Simulation summary

Task: estimate the r2SCAN+rVV10 result for rock-salt LaAs in Fm-3m.
Answer: elongation of the Wulff shape 1, flatness of the equilibrium crystal habit 1, percentage area of the main crystallographic form in the equilibrium habit 100 %, average surface energy γ_avg of the Wulff particle 0.775 J m-2, formation energy at a particle size of 5 nm -1.622 eV atom⁻¹ and sphericity of the equilibrium crystal shape 0.81

Task: estimate the r2SCAN+rVV10 result for ZnAs2O4 in P21/c.
Answer: net magnetization 0.00 μB/atom

Task: estimate the G0W0 from r2SCAN, with the vacuum from r2SCAN result for the (3-2-12) surface of Sr6CaZr(BO3)6 in R-3 (remark: about 1.8 eV less on a face of like energy).
Answer: G0W0 electron affinity 0.52 eV and G₀W₀ ionization energy (IE) of the lowest-energy facet 7.93 eV

Task: estimate the DFT-HSE06 result for NiSbS3 in C2/m.
Answer: computed energy gap 0.74 eV

Experiment gives Zr (P63/mmc) a work function of 4 eV.
Task: estimate the DFT-r2SCAN result for a (10-11) slab of α-Zr.
Answer: WF 3.81 eV

Task: estimate the DFT-r2SCAN result for a (10-10) slab of beta-Nb2C.
Answer: WF 3.28 eV

Experimentally, CsCuZrSe3 (Cmcm) has a volume of 26.32 Å³/atom (153 K, diffraction).
Q: What does DFT-r2SCAN give for CsCuZrSe3 in Cmcm?
A: The volume is 27.1 Å3/atom.

Task: estimate the DFT-r2SCAN result for a (100) slab of Hg27NS26 in F-43m.
Answer: γ_surf 0.36 J m-2

Task: estimate the DFT-r2SCAN result for Ca2Hg7 in P-3m1.
Answer: mass density 11.20 g cm⁻³, E_hull (compound itself excluded from the hull) 26 meV/atom, E_coh 1.18 eV atom⁻¹ and Fermi-level density of states 0.30 per eV per atom

Task: estimate the r2SCAN0 result for Ca23ZnZr4O32 in Amm2.
Answer: mass density 3.62 g cm⁻³ and E_hull (compound itself excluded from the hull) 33 meV/atom

Q: What does DFT-r2SCAN give for SnZnLa in P63/mmc?
A: The bulk modulus K is 64 GPa.

Q: What does DFT-r2SCAN give for a neutral oxygen-site vacancy in IrMg3O6 in R-3?
A: The total magnetic moment change ΔM upon vacancy formation is 0.00 μB.